Calculated properties

crystal; symmetry; case; functional; remark; calculated band gap Eg [eV]; lab value
V5Mo4; P-3m1; -; DFT-LDA; -; 0.00; -
Y3TaO7; Cmcm; -; r²SCAN; -; 4.02; -
Fe2Pt7; P-31m; +1.5% strain applied along the [0001] axis; PBEsol+SOC; -; 0.00; -
UPt2Si2; I4/mmm; -; r²SCAN; -; 0.00; UPt2Si2 (P4/nmm): band gap = 0 eV (a metal, no gap)
Rb2NaFeBr6; Immm; uud spin arrangement; optPBE-vdW; -; 0.41; -
ZrNbSe4; P2/m; +1.5% strain applied along the [001] axis; HSE; -; 0.00; -
Co4NiVS8; R3m; +3% biaxial strain in (0001), no Poisson relaxation; HSE; doubtful; 0.66; -
sodium bismuth sulfide (NaBiS2); R3m; R3m ordered phase, 55% dissimilar pairs; r2SCANh; -; 2.39; NaBiS2 (alloy, Fm-3m): band gap = 1.4 eV (nanostructure, optical absorption)
alpha-NbO2; I41/a; at 6 GPa; CAM-B3LYP; -; 4.44; NbO2 (I41/a) at ambient pressure: band gap = 0.88 eV
ordered Ta0.5Nb1.5CoSi2; Cm; -; HSE; -; 0.00; -
Sr2CaCl6; Immm; -; HSE06+D3; -; 6.60; -
CdAl4SbAs3Se; Pm; (100) biaxial strain, ε = +2.25%; PBE0-1/3; -; 2.59; -
lanthanum oxyorthosilicate (La2SiO5); C2/c; (001) biaxial strain, ε = +1.5%; r2SCAN+SOC; -; 4.49; La2SiO5 (P21/c): optical gap = 4.94 eV (undoped, indirect Tauc plot, diffuse reflectance)
SnH8; I-4m2; at 1 GPa; mTASK; -; 8.45; -
PtHg7; Fm-3m; -; GGA-PBEsol; -; 0.00; -
ScAuCd; P4/mmm; -; WC; -; 0.00; -